DFT results

| formula | space group | system | functional | result | expt. |
|---|---|---|---|---|---|
| YGa2 | P6/mmm | +3.6% (0001) biaxial strain | GGA-PBEsol | ab-plane ρ × λ 15.48 10⁻¹⁶ Ω m²; ρλ along the c-axis 11.04 10⁻¹⁶ Ω m²; average in-plane stress (σxx + σyy)/2 (tensile > 0) 2.559 GPa | - |
| TiAgPt2 | P-6m2 | in the unit cell of TiAgAl2 | LDA | magnetic moment per atom 0.00 μ_B/atom | - |
| NbTiN2 | R3m | - | GGA-PBEsol | density of electronic states g(E) within roughly 0.2 eV on either side of the Fermi level 0.544 states/eV per atom; average vF 4.176 10⁵ m/s; GH 64.80 GPa; isotropic Young's modulus in the Voigt–Reuss–Hill (VRH) scheme 177.6 GPa; C11 301.0 GPa; C12 176.9 GPa | - |
| cubic barium fluoride | Fm-3m | - | GGA-PBEsol | calculated bandgap energy 6.74 eV | band gap 10.6 eV (probably a direct gap, at 298 K, by two-photon absorption) |